As measured, BiMn2O5 (Pbam) has a volume of 11.59 Å³/atom (diffraction). mullite-type BiMn2O5 was studied in DFT-LDA, where its cell volume per atom equals 10.9 Å3/atom. Experiment gives Sm2O3 (C2/m) a volume of 14.97 Å³/atom (diffraction). monoclinic samarium(III) oxide was studied in r2SCAN+rVV10, where its cell volume per atom equals 14.8 Å3/atom. Experiment gives BaV2O5(SeO3) (Pnma) a volume of 14.02 Å³/atom (296 K, diffraction). orthorhombic BaV2O5(SeO3) in Pnma, orthorhombic was studied in r²SCAN, where its cell volume per atom equals 14.2 Å3/atom. Within HSE, scacchite (manganese dichloride) in R-3m, rhombohedral is found to have a cell volume per atom of 26.4 Å3/atom. As measured, SmPO4 (P21/c) has a volume of 11.85 Å³/atom (diffraction). monoclinic samarium(III) phosphate in P21/c, monoclinic was studied in r2SCAN+D3, where its cell volume per atom equals 11.8 Å3/atom. hexagonal Y5Si3 in P63/mcm, hexagonal was studied in HSE06+D3, where its cell volume per atom equals 23.4 Å3/atom. Measurements on Fe2B (I4/mcm) find a volume of 9.24 Å³/atom (diffraction). Within RPBE, CuAl2-type iron hemiboride is found to have a cell volume per atom of 9.2 Å3/atom. As measured, Rh2CuSn (Fm-3m) has a volume of 14.51 Å³/atom (diffraction). Within GGA-PBEsol, Heusler Rh2CuSn in Fm-3m, cubic is found to have a cell volume per atom of 14.4 Å3/atom. In experiments on NdB6 (Pm-3m), the volume is 10.05 Å³/atom (diffraction). cubic neodymium hexaboride in Pm-3m, cubic was studied in DFT-LDA, where its cell volume per atom equals 9.7 Å3/atom. When PbBiO2Cl (Cmcm) is measured, the volume is 19.49 Å³/atom (diffraction). Within vdW-DF2, PbBiO2Cl in Cmcm is found to have a cell volume per atom of 21.9 Å3/atom. Experiment gives LiF (Fm-3m) a volume of 8.17 Å³/atom (diffraction). cubic lithium fluoride in Fm-3m, cubic was studied in r2SCAN+rVV10, where its cell volume per atom equals 7.8 Å3/atom. Experimentally, Ga4SnS7 (Pc) has a volume of 22.91 Å³/atom (293 K, diffraction). Within MS2, Ga4SnS7 in Pc is found to have a cell volume per atom of 23.5 Å3/atom.